InGa4Sb5(312) (I-4) was studied in r²SCAN (remark: may be polar), where its E_surf equals 0.62 J/m².
Interstitial H in K3SnPo3 (P21/c) was studied in the study of a defect (r²SCAN+rVV10, against HSE06's band edges), where its ΔHf of the defect at EF = E_VBM + Eg/2 in its most favorable growth limit equals 1.61 eV and its ΔE_form(H_i, q = +1) at the VBM equals 0.87 eV.
Ba3Pu2O7 (Cmc21) was studied in HSE06, where its computed Eg equals 2.89 eV.
Within r²SCAN+rVV10, KPdAs2 (P2/m) is found to have a shear modulus of elasticity of 16 GPa and a modulus of elasticity of 42 GPa.
Cd4Se3S5 (R3) was studied in r²SCAN, where its net magnetic moment μ equals 0.00 μB per atom.
Within r²SCAN+D4, BiGeTeSeI (R3m) is found to have a net magnetic moment μ of 0.00 μB per atom.
Gd3LuTi4O14 (R-3m) was studied in r²SCAN, where its volumetric mass density equals 6.78 g/cm³, its E_hull (compound itself excluded from the hull) equals 5 meV per atom and its cohesive energy equals 7.00 eV per atom.
The (001) surface of α-V2O5 (Pmmn) was studied in r²SCAN+rVV10, where its VBM depth below vacuum (semi-local functional) equals 8.91 eV and its EA (semi-local DFT) equals 6.86 eV. When V2O5 (Pmmn) is measured, the electron affinity is 6.46 eV.
VOs(110) (Pm-3m) was studied in r²SCAN, where its E_surf equals 2.88 J/m².
AgAu3Sc4O8 (P2/m) was studied in r²SCAN, where its shallow-donor binding energy in the hydrogenic effective-mass approximation equals 76.0 meV, its hydrogenic donor radius equals 6.9 angstrom and its static dielectric constant for point-charge screening equals 13.2.
ScInAl2O6 (R3) was studied in r²SCAN, where its bulk modulus B equals 193 GPa.
Within r²SCAN+rVV10, Ba2Ga6Sn9Sb2(100) (F-43m) (remark: may be polar) is found to have an E_surf of 0.74 J/m².
CuAsTe(011) (Pnma) was studied in r²SCAN+rVV10, where its vacuum work function equals 5.03 eV.
MnP-type iridium monosilicide(011) (Pnma) was studied in r²SCAN (remark: on (011), O next to Si, H to Ir), where its kinetic barrier to dissociation of surface-bound H2O with the r2SCAN meta-GGA equals 0.19 eV, its transition-state (TS) energy for H2O splitting at the r2SCAN level equals -0.53 eV and its final-state energy for H2O dissociation onto adjacent sites (r2SCAN) equals -1.90 eV.
Within r²SCAN, YZrMnAl3 (P63mc) is found to have a largest local moment of 3.61 μ_B, a magnetisation μ0M of 0.00 T, an abs((N_↑ − N_↓)/(N_↑ + N_↓)) at EF of 0.00 % and a lowest energy among non-FM spin configurations, referenced to FM of -28 meV per magnetic atom.
Th3Sc3Zr4Pt7Au3Pb7Sn3 (R3m) was studied in r²SCAN+rVV10, where its formation energy equals -0.89 eV per atom.
Within r²SCAN, Ti4Be2C5 (P-3m1) is found to have a formation energy of -0.79 eV per atom.
L21 LaAg2In was studied in r²SCAN, where its atomic volume equals 23.3 Å³/atom. When LaAg2In (Fm-3m) is measured, the volume is 22.90 Å³/atom (diffraction).
AlAsS (Pbam) was studied in r²SCAN+rVV10, where its bulk modulus B equals 25 GPa.
Within r²SCAN, La2RhO4 (Cmce) is found to have a formation energy of -2.70 eV per atom.
Within r²SCAN+D4, LiBiO2(OH)2 (C2/c) is found to have a bulk modulus B of 52 GPa.
The (100) surface of Pd3AuB (Pm-3m) was studied in r²SCAN, where its E_surf equals 1.24 J/m².
Al4AsP3 (P-43m) was studied in r²SCAN, where its formation energy equals -0.71 eV per atom.
CsTlMgSnO4 (R3) was studied in r²SCAN, where its formation energy equals -1.80 eV per atom.